When the (1 0 0) ZnMg₂SSe₂ surface (Cmc2₁, orthorhombic) (12.3 Å slab) is calculated with HISS+SOC, the electron affinity is 3.00 eV.
When the (0 1 0) In₂ScN₃ surface (Immm, orthorhombic) (11.6 Å slab) is calculated with HSEsol, the electron affinity is 3.00 eV.
We ran DFT-HSE06 on the (1 1 0) ZnMg₂N₂ surface (I4/mmm, tetragonal) (6.6 Å slab) and found that its electron affinity is 3.05 eV.
We ran HISS on the (11-20) ZnO surface (R3m, rhombohedral) (6.4 Å slab) and found that its electron affinity is 3.61 eV. Experiment gives ZnO (P63mc) an electron affinity of 4.38 eV ((11-20) face).
When the (0 0 1) AlAuS₂ surface (C2/c, monoclinic) (14.6 Å slab) is calculated with DFT-HSE06, the electron affinity is 3.85 eV.
When the (1 0 0) CdCs₂AsH surface (P2₁/m, monoclinic) (7.2 Å slab) is calculated with DFT-r2SCAN, the electron affinity is 0.53 eV.
We ran mBEEF on the (11-20) ScLaO₃ surface (P-6m2, hexagonal) (11.9 Å slab) and found that its electron affinity is 4.02 eV.
When the (1 1 0) Sb₂OS₂ surface (Cmc2₁, orthorhombic) (11.1 Å slab) is calculated with DFT-HSE06, the electron affinity is 3.83 eV.